Computed values

1. In<sub>3</sub>GaSb<sub>4</sub> (P3m1, no. 156): TPSS (remark: doubtful) D(E) averaged from about 0.2 eV below to about 0.2 eV above E<sub>F</sub> 0.026 states/eV per atom
2. copper dialuminide (Fm-3m, no. 225), with the lattice vectors of PtAl<sub>2</sub>: rSCAN D(E) averaged from about 0.2 eV below to about 0.2 eV above E<sub>F</sub> 0.281 states/eV per atom, average band velocity magnitude at E<sub>F</sub> 11.69 10⁵ m/s
3. TaVWC<sub>2</sub> (R3m, no. 160), with the lattice vectors of HfVWC<sub>2</sub>: PBEsol D(E) averaged from about 0.2 eV below to about 0.2 eV above E<sub>F</sub> 0.658 states/eV per atom, unscreened plasma energy averaged over polarisation directions 5.553 eV, intraband plasma energy for polarisation parallel to the basal plane 5.197 eV, Drude plasma energy ħω_p along the c axis 6.205 eV, direction-averaged ρλ 7.812 10⁻¹⁶ Ω m², ab-plane ρ × λ 8.482 10⁻¹⁶ Ω m²
4. Zr<sub>3</sub>C<sub>2</sub> (P6<sub>3</sub>/mmc, no. 194), under 2 GPa pressure: LDA D(E) averaged from about 0.2 eV below to about 0.2 eV above E<sub>F</sub> 0.212 states/eV per atom
5. CuCo<sub>7</sub> (P4/mmm, no. 123): vdW-DF-C09 D(E) averaged from about 0.2 eV below to about 0.2 eV above E<sub>F</sub> 1.151 states/eV per atom, spin polarization near the Fermi level -72.80 %, max. atomic spin moment m<sub>s</sub> 1.648 μ_B
6. NiHI (P6<sub>3</sub>/mmc, no. 194), uniaxial strain ∥ [0001]: +1.5%: r2SCAN (remark: doubtful) D(E) averaged from about 0.2 eV below to about 0.2 eV above E<sub>F</sub> 0.451 states/eV per atom
7. γ-TiCu (P4/nmm, no. 129), (110) biaxial strain, ε = +1.5%: LDA D(E) averaged from about 0.2 eV below to about 0.2 eV above E<sub>F</sub> 0.589 states/eV per atom, average band velocity magnitude at E<sub>F</sub> 3.963 10⁵ m/s, energy difference ΔE with respect to the unstrained lattice 4.641 meV per atom
8. PbBe<sub>2</sub>Ge<sub>2</sub> (P4/nmm, no. 129), uniaxial strain ∥ [100]: +4.5%: LDA (remark: doubtful: the k-mesh, or the interpolation on it, may be too coarse) D(E) averaged from about 0.2 eV below to about 0.2 eV above E<sub>F</sub> 0.252 states/eV per atom
9. Zr<sub>4</sub>CoAu (I422, no. 97), +2.4% shear deformation between [100] and [001]: PW91 D(E) averaged from about 0.2 eV below to about 0.2 eV above E<sub>F</sub> 1.296 states/eV per atom
10. BaFe<sub>2</sub>HfO<sub>6</sub> (P4/mmm, no. 123): r2SCAN D(E) averaged from about 0.2 eV below to about 0.2 eV above E<sub>F</sub> 0.435 states/eV per atom, spin polarization near the Fermi level -61.64 %, max. atomic spin moment m<sub>s</sub> 3.193 μ_B
11. Re<sub>2</sub>SSe<sub>3</sub>, two-dimensional (2D) nanosheet: PBEsol D(E) averaged from about 0.2 eV below to about 0.2 eV above E<sub>F</sub> 0.231 states/eV per atom
12. nickel: LDA D(E) averaged from about 0.2 eV below to about 0.2 eV above E<sub>F</sub> 1.596 states/eV per atom, average band velocity magnitude at E<sub>F</sub> 2.999 10⁵ m/s, spin polarization near the Fermi level -79.77 %, max. atomic spin moment m<sub>s</sub> 0.633 μ_B; vs experiment: ordered moment = 0.6 μB (for Ni, reduced to saturation at 0 K)